Simulation summary

We ran GGA-PBEsol on Hg3Mg6SeS5Te3 (space group P31m) and found that its heat of formation is -0.86 eV per atom.

When La substituting for Ca (6-fold site) in Ca4PdO6 (space group R-3c) (1 in 16) is calculated with r²SCAN (remark: doubtful), the substitutional energy is 0.11 eV.

We ran HSE06+D3 on a 2D form of monoclinic SnSSe (space group C2/c) (number of layers: 1) and found that its avg. NN distance r_NN is 2.598 Å, its thickness between the outermost atoms is 3.171 Å, its a-axis length is 6.455 Å and its cell length b is 7.457 Å.

When Sr3SiO (space group Pnma) is calculated with HSE12s, the calculated band gap E_g is 0.69 eV. When it is measured, the band gap is 0.84 eV (powder, diffuse reflectance).

When monoclinic TiZrGe4O12 (space group C2) is calculated with SCAN+rVV10, the calculated widest DOS gap near the Fermi level E_F is 3.951 eV and the calculated E_LUMO − E_HOMO is 3.951 eV.

We ran r²SCAN+rVV10 on the (11-20) surface of SrMnF6 (space group R-3m) (3.6 Å film) and found that its E_vac − E_CBM is 5.44 eV.

When the (001) surface of cubic SiN2 (space group Pa-3) (film thickness 11.1 Å) is calculated with PET-OMat-S (machine-learned potential), the surface energy σ is 2.06 J m⁻².

When the (010) surface of NaMn3O6 (space group C2/m) (8.4 Å film) is calculated with SOGGA, the ionization potential (IP) is 4.72 eV.

When the (001) surface of orthorhombic Ni2B (space group Pnma) (film thickness 12.5 Å) is calculated with PET-OMat-S (machine-learned potential), the surface energy σ is 2.23 J m⁻².

We ran r²SCAN on the (110) surface of Sc4PS4 (space group I4/m) (17.3 Å film) and found that its electronic density of states near the Fermi level (within about 0.2 eV) is 0.309 states/eV per atom.

When the (001) surface of BiAlTe3 (space group P21/m) (21.4 Å film) is calculated with r²SCAN, the ionization potential (IP) is 4.29 eV.

When the (0001) surface of hexagonal Sn3Ni (space group P63/m) (film thickness 7.9 Å) is calculated with rVV10 (remark: doubtful: it includes the strain energy of another functional's geometry), the surface energy σ is 0.67 J m⁻².

We ran HSE on the (11-20) surface of hexagonal Ga5Sr (space group P6/mmm) (film thickness 11.4 Å) (remark: doubtful) and found that its electronic density of states near the Fermi level (within about 0.2 eV) is 0.385 states/eV per atom.

We ran vdW-DF2 on full-Heusler Fe2TiSi and found that its polycrystalline longitudinal elastic wave velocity v_l is 7.550 km s⁻¹, its shear sound speed (polycrystalline) is 4.418 km s⁻¹ and its elastic-constant Debye temperature T_D is 635.5 K.

We ran TM on monoclinic NiPd3Zr3As4 (space group Pm) and found that its electronic density of states near the Fermi level (within about 0.4 eV) is 0.316 states/eV per atom.

We ran r²SCAN on cubic SnO2 (space group Fd-3m) and found that its calculated minimum direct band gap is 2.583 eV. Experimentally, SnO2 (rutile, P42/mnm) has a band gap of 3.7 eV (0 K).

We ran r²SCAN+D3(BJ) on a neutral V vacancy in VSnS3Te (space group P3m1) (24-atom cell) and found that its average outward displacement of the defect's nearest neighbors is -0.009 Å.

We ran HSE on the O_Cl defect (site 1 of 3) in monoclinic MnCaCsCl6 (space group C2) (substituted fraction x = 1/18) (remark: doubtful) and found that its calculated widest DOS gap near the Fermi level E_F is 1.901 eV.

We ran mBEEF on the Ga_i^{0} defect in hexagonal Ga3Y10Sb3 (space group P-62m) (32-atom supercell, referenced to the pure elements) (remark: doubtful: it includes the strain energy of another functional's geometry) and found that its defect formation enthalpy ΔH_f is -0.20 eV.

When a film, in (100) orientation, of NiSiSe (around 8 Å in thickness) is calculated with HISS+SOC, the calculated minimum direct band gap is 0.443 eV.

We ran GGA-PBEsol on a neutral N interstitial in TiHf5C5N (space group P2/m) (24-atom cell) and found that its electronic density of states near the Fermi level (within about 0.4 eV) is 0.224 states/eV per atom.

We ran r²SCAN+D3(BJ) on the (110) surface of orthorhombic SnSrO3 (space group Cmcm) (film thickness 12.2 Å) and found that its ionization potential (IP) is 5.08 eV. Experimentally, SnSrO3 (Pnma) has an ionisation energy of 7.923 eV (film, 11 nm, in situ UPS).

When the C_i^{0} defect in monoclinic In4Cu (space group C2/m) (indium-rich, 30 atoms/cell) is calculated with r²SCAN+rVV10 (remark: doubtful: it includes the strain energy of another functional's geometry), the defect formation enthalpy ΔH_f is 2.85 eV.

When a 2D form of Pb2SSe is calculated with HSE06@PBE (remark: doubtful), the E_vac − E_CBM is 2.74 eV.

We ran r²SCAN+D4 on the (10-10) surface of hexagonal CuCaAs (space group P-62m) (film thickness 17.5 Å) (remark: doubtful: it includes the strain energy of another functional's geometry) and found that its surface energy σ is 1.12 J m⁻².

We ran r²SCAN+D3(BJ) on the Bi_Ti defect in monoclinic TiZrSe4 (space group P2/m) (substituted fraction x = 1/4) and found that its substitutional energy is 3.42 eV.

We ran r²SCAN on a neutral Yb vacancy (next to 7 Au, 6 Sn and 1 Yb) in Yb2Au3Sn2 (space group C2/m) (42-atom cell) and found that its average outward displacement of the defect's nearest neighbors is -0.075 Å and its largest host-atom relaxation distance is 0.880 Å.

We ran r²SCAN on the Al_Ni^{0} defect in orthorhombic Al4AgNiCo2 (space group Cmmm) (32-site supercell) and found that its largest host-atom relaxation distance is 0.122 Å.

We ran GGA-PBEsol on the Cs_Rb defect in orthorhombic PdRb2Se2 (space group Immm) (substituted fraction x = 1/16) and found that its substitutional energy is -0.03 eV.

When rhombohedral AlCu2PtSc4 (space group R-3m) is calculated with r²SCAN, the electronic density of states near the Fermi level (within about 0.2 eV) is 0.670 states/eV per atom.

When monoclinic Tl3Fr2I5 (space group C2/m) is calculated with PET-MAD-S 1.6 (machine-learned potential), the heat of formation is -1.26 eV per atom.

We ran SevenNet-l3i5 (machine-learned potential) on the Pt_Cu defect (site 2 of 3) in orthorhombic GaCu3Sr4 (space group Pmm2) (substituted fraction x = 1/12) and found that its substitutional energy is -2.02 eV.